According to r2SCAN+rVV10, SrZn2SiAs (space group I4mm) has a V/N of 20.0 Å^3/atom.
According to optB88-vdW, orthorhombic TaZr2TiN4 (space group Cmmm, no. 65) has a V/N of 11.2 Å^3/atom.
According to HISS, monoclinic Cd3In3P3Se2S (space group Cm, no. 8) has a V/N of 26.2 Å^3/atom.
According to BEEF-vdW, cubic LaSrMgIn (space group F-43m, no. 216) has a V/N of 33.0 Å^3/atom.
According to vdW-DF, orthorhombic MgInIBrCl (space group Pmmm, no. 47) has a V/N of 33.7 Å^3/atom.
At the HSE06 level, monoclinic AgNb3O8 (space group C2/c, no. 15) shows a V/N of 12.6 Å^3/atom. Experimentally, AgNb3O8 (Ibam) has a volume of 11.16 Å³/atom (diffraction).
At the GFN1-xTB (tight binding) level, Ga4Al2BAs7 (space group R3m) shows a V/N of 21.7 Å^3/atom.
According to LDA, tetragonal Ba2IrO4 (space group I4/mmm, no. 139) has a V/N of 14.7 Å^3/atom.
According to r²SCAN, rhombohedral BeZnSTe (space group R3m, no. 160) (+0.8% uniaxial strain along [0001]) has a V/N of 21.4 Å^3/atom.
According to SevenNet-l3i5+D3(BJ) (machine-learned potential), orthorhombic InS (space group Fmm2, no. 42) has a V/N of 27.0 Å^3/atom. In experiments on InS (Pnnm), the volume is 23.29 Å³/atom (diffraction).
According to PET-MAD-S 1.6+D3(BJ) (machine-learned potential), cubic Rb2PbZnF6 (space group Fm-3m, no. 225) (at 7.5 GPa) has a V/N of 15.6 Å^3/atom.
According to GFN1-xTB (tight binding), orthorhombic Si7C (space group Amm2, no. 38) has a V/N of 19.1 Å^3/atom.
At the LDA level, TiPtNiZn (space group I-4m2) shows a V/N of 13.0 Å^3/atom.
According to PBEsol, NaAg4Br5 (space group I4/mmm) has a V/N of 23.3 Å^3/atom.
At the r²SCAN level, rhombohedral Zr2VMn (space group R-3m, no. 166) (remark: doubtful) shows a V/N of 19.2 Å^3/atom.
At the PET-MAD-S 1.6 (machine-learned potential) level, KBe2BO3F2 (space group R32) (-2.25% biaxial strain in the (10-10) plane) shows a V/N of 11.2 Å^3/atom. In the lab, unstrained KBe2BO3F2 (R32) shows a volume of 11.78 Å³/atom (diffraction).
According to PBEsol, cubic ZrRhBi (space group F-43m, no. 216) has a V/N of 21.4 Å^3/atom.
At the LDA level, monoclinic Sr2Ca2I3Br5 (space group Cm, no. 8) shows a V/N of 34.8 Å^3/atom.
At the r²SCAN level, tetragonal AgZn2BO4 (space group I-42m, no. 121) shows a V/N of 10.4 Å^3/atom.
According to r²SCAN, monoclinic AgInTe2O8 (space group C2/m, no. 12) has a V/N of 16.0 Å^3/atom.
According to r2SCAN+SOC, Y2ZnGa3Al4 (space group P-4m2) has a V/N of 18.9 Å^3/atom.
At the PBEsol level, hexagonal SrAg5 (space group P6/mmm, no. 191) (-3% biaxial strain in the (11-20) plane) shows a V/N of 20.4 Å^3/atom. In experiments on unstrained SrAg5 (P6/mmm), the volume is 21.29 Å³/atom (diffraction).
According to r2SCAN+SOC, Ir2In2B (space group Immm) (at 4.5 GPa) has a V/N of 15.5 Å^3/atom.
According to PET-MAD-S 1.6 (machine-learned potential), In3GaP3As (space group Pm) (at 6 GPa) has a V/N of 23.0 Å^3/atom.